First-principles data

Within DFT (PBEsol), Ca4BiTe2Br in I4/mmm (at 0.5 GPa) is found to have a calculated Eg (direct) of 0.894 eV.

Pb6CdTe7 in No. 139 was studied in vdW-DF3-opt1, where its calculated Eg (direct) equals 0.845 eV.

TiPtSi in No. 216 was studied in DD-r2SCANH, where its calculated Eg (direct) equals 2.378 eV.

Ga3AlN4 in P-43m (+0.8% biaxial strain in the (001) plane) was studied in DD-r2SCANH, where its calculated Eg (direct) equals 3.987 eV. Experimentally, Ga3AlN4 (alloy, P63mc) has a band gap of 3.95 eV (film, 106 nm, 300 K, spectroscopic ellipsometry).

Mg3Zn2STe4 in No. 8 was studied in r2SCAN meta-GGA, where its calculated Eg (direct) equals 2.301 eV.

Within sX-LDA, TiOsIrAl in No. 216 is found to have a calculated Eg (direct) of 0.685 eV.

Within r2SCAN0, Ge2SeTe in No. 160 (-1.5% strain applied along the [1-100] axis) is found to have a calculated Eg (direct) of 2.051 eV.

TaPtIn in F-43m was studied in HSE06 hybrid DFT, where its calculated Eg (direct) equals 1.466 eV.

Within r2SCAN50, hexagonal gallium(III) phosphide is found to have a calculated Eg (direct) of 4.497 eV. As measured, GaP (P63mc) has a band gap of 2.19 eV (nanostructure, film, 10 K, photoluminescence excitation).

Within HSE06 hybrid DFT, Zn4SeS2Te in No. 82 (under biaxial strain of -1% in the (100) plane) is found to have a calculated Eg (direct) of 2.564 eV.

Within mBEEF, K2PtCl6-type rubidium hafnium chloride is found to have a calculated Eg (direct) of 4.717 eV.

Mg3CdZn2O6 in No. 156 was studied in sX-LDA, where its calculated Eg (direct) equals 1.935 eV.

Within PBEsol0, BaMgBiF in P4/nmm is found to have a calculated Eg (direct) of 2.208 eV. Measurements on BaMgBiF (P4/nmm) find a band gap of 0.9 eV (LaOAgS-type (1111) tetragonal, powder, diffuse reflectance).

Within EV93, Pb4CdS3Se2 in No. 107 (+2.25% biaxial strain in (110), no Poisson relaxation) is found to have a calculated Eg (direct) of 1.201 eV.

Within RS-DDH, Na5HBr3F in No. 8 is found to have a calculated Eg (direct) of 7.168 eV.

InScGe2O7 in No. 5 (keeping the YScGe2O7 lattice) was studied in r2SCAN0, where its calculated Eg (direct) equals 5.626 eV.